Computed values

[r2SCANh] hexagonal SrCaNI (space group P-6m2, no. 187), point defect Br_I (next to 6 Ca), site fraction 1/8: theoretical largest spacing between adjacent energy levels near the Fermi level = 3.173 eV, theoretical HOMO-LUMO energy gap ΔEHL = 3.173 eV
[r2SCAN+D3(BJ)] tetragonal In6GaAs7 (space group I-4m2, no. 119), neutral point defect Li_i, 28-atom simulation cell, with respect to the elemental phases: defect formation energy = -0.01 eV
[DFT (PBEsol)] orthorhombic Sr2MgBi2 (space group Cmc21, no. 36), (110) surface, t_film = 4.7 Å: surface energy γ = 0.61 J m⁻²
[r2SCAN meta-GGA] TaNbWMo (space group Cmm2), Mn substituting for Ta, 1 in 9 (remark: doubtful): ΔE_sub = 0.68 eV
[DFT (PBEsol)] rhombohedral Ca2IrB (space group R3m, no. 160), neutral point defect V_Ca (site 2 of 2), 28-atom simulation cell, with respect to the elemental phases: defect formation energy = 1.72 eV
[MACE-MPA-0 (machine-learned potential)] cubic Ti4N (space group Pm-3m, no. 221), neutral point defect V_N, 35-atom simulation cell, N-rich chemical potentials: defect formation energy = 4.06 eV
[r2SCAN+D4] rhombohedral CaZnAsCl (space group R-3m, no. 166): theoretical smallest valence-to-conduction band gap at the same k-point = 1.322 eV
[vdW-DF3-opt1] tetragonal MoRu2Al (space group P4/mmm, no. 123), (110) surface, t_film = 4.2 Å: vacuum work function = 4.94 eV
[DFT (PBEsol)] cubic Y2PdAg (space group Fm-3m, no. 225), point defect Pb_Ag, Pb doping level: 25%: electronic density of states near the Fermi level (within about 0.4 eV) = 0.734 states/eV per atom
[PET-OMat-S (machine-learned potential)] monoclinic Nb2Cr3C2 (space group C2/m, no. 12): Voigt–Reuss–Hill shear modulus = 113.8 GPa, aggregate Young's modulus Y (VRH) = 299.4 GPa, maximum zone-centre vibrational frequency of the computational cell = 538.9 cm^-1, Poisson's ratio νH in the Hill approximation = 0.316, longitudinal sound velocity vl (polycrystalline) = 7.363 km s⁻¹, polycrystalline shear wave velocity = 3.821 km s⁻¹
[DFT (PBEsol)] Nb3WMo2, (001) thin film, around 14 Å thick, {110} surface in the parent cubic setting, substitutional Si on the outermost Mo sites: mean distance to the closest neighbouring atom = 2.716 Å, vertical height h between the lowest and highest atoms = 11.15 Å, substituent–host nearest-neighbor distance in the film = 2.725 Å
[r2SCAN meta-GGA] MgCu5O8 (space group I-4m2), Ag substituting for Cu (4-fold site), 1 in 10 (remark: not the ground state; doubtful: this method may have relaxed the cell to another structure than the given one): ΔE_sub = 1.62 eV
[r2SCAN meta-GGA] tetragonal MnAl (space group P4/mmm, no. 123), (101) surface, t_film = 12.8 Å: theoretical band-gap energy = 0.00 eV
[r2SCAN+D4] monoclinic SrSiAs2O8 (space group C2/m, no. 12): theoretical band-gap energy = 4.34 eV
[DFT (PBEsol)] V3Al (space group P4/mmm), Ta substituting for V (9-fold site), 16.7% Ta: electronic density of states near the Fermi level (within about 0.4 eV) = 0.833 states/eV per atom
[SevenNet-0 (machine-learned potential)] KRuTeO6 (space group P312), (11-20) surface, 7.8 Å film (remark: not the ground state): surface energy γ = 0.51 J m⁻²
[HSE06 hybrid DFT] tetragonal Pt4GaSn (space group P4/mmm, no. 123): electronic density of states near the Fermi level (within about 0.2 eV) = 0.288 states/eV per atom
[SOGGA] monoclinic Nb3VO10 (space group Pm, no. 6): me* = 1.77 m_e
[DFT (PBEsol)] beta′-MoO3: unit-cell parameter a = 7.256 Å, lattice parameter b = 7.649 Å, unit-cell parameter c = 10.68 Å, lattice angle β of the conventional cell = 132.6 deg [experiment: a = 7.425 Å (neutron powder diffraction, on the paper's own axes)]
[WC] orthorhombic MgPb2SSe2 (space group Imm2, no. 44), (010) surface, t_film = 11.8 Å: EA = 3.44 eV
[HSE06 hybrid DFT] InP (space group P42/mnm), (001) surface, 6.2 Å film: EA = 4.34 eV [experiment: InP (F-43m): electron affinity = 4.35 eV]
[PBEsol+DMFT] Cr2GaC MAX phase (space group P63/mmc, no. 194), point defect Na_Cr, site fraction 1/16: maximum PM-phase persistent d-shell moment = 0.683 μB, largest instantaneous d-shell moment m_inst = 2.076 μB
[r2SCAN+D3(BJ)-ATM+SOC] ZrTa2Pt2Se10 (space group P3m1), Sb substituting for Pt (site 2 of 2), 1 in 6 (remark: doubtful: it includes the strain energy of another functional's geometry): ΔE_sub = 1.02 eV
[PET-MAD-S 1.6 (machine-learned potential)] orthorhombic CdSnAsSb (space group I212121, no. 24): enthalpy of formation = -0.12 eV/atom
[HSE06 hybrid DFT] hexagonal Zr3PtNi2Zn3 (space group P-62m, no. 189), (10-10) surface, t_film = 6.0 Å (remark: doubtful: it includes the strain energy of another functional's geometry): surface energy γ = 2.15 J m⁻²
[r2SCAN+D4+SOC] monoclinic HgZn7S8 (space group Cm, no. 8), neutral point defect H_i, 32-atom simulation cell, with respect to the elemental phases (remark: doubtful: it includes the strain energy of another functional's geometry): defect formation energy = 1.84 eV
[PET-OMat-S (machine-learned potential)] monoclinic Sr3CaIr2Au2In8 (space group Cm, no. 8): Voigt–Reuss–Hill shear modulus = 22.16 GPa, aggregate Young's modulus Y (VRH) = 58.37 GPa, maximum zone-centre vibrational frequency of the computational cell = 156.3 cm^-1, alloy formation enthalpy from the Amm2 parent compounds Sr2IrAuIn4 and Ca2IrAuIn4 = 0.125 meV per atom, Poisson's ratio νH in the Hill approximation = 0.317, longitudinal sound velocity vl (polycrystalline) = 3.164 km s⁻¹
[PET-MAD-S 1.6 (machine-learned potential)] monoclinic Cd2AgInS4 (space group Cm, no. 8): volume = 25.0 A^3/atom
[HSE06 hybrid DFT] monoclinic RaCuB2O5 (space group C2, no. 5), neutral point defect V_B, periodic cell with 27 atoms: theoretical HOMO-LUMO energy gap ΔEHL = 1.956 eV, total spin magnetic moment of the cell = 4 μB, largest on-site spin moment = 0.794 μB
[HSE12] orthorhombic Fe5Ga (space group Cmmm, no. 65), (100) surface, t_film = 7.8 Å: theoretical band-gap energy = 0.00 eV
[PET-MAD-S 1.6+D3(BJ) (machine-learned potential)] orthorhombic Zr2S3Se (space group Pmn21, no. 31) (remark: without LO-TO splitting): highest-frequency Γ mode without LO–TO splitting = 338 cm^-1
[AM05] orthorhombic Au4CuGa (space group Cmmm, no. 65) (remark: doubtful: it includes the strain energy of another functional's geometry): enthalpy of formation = -0.11 eV/atom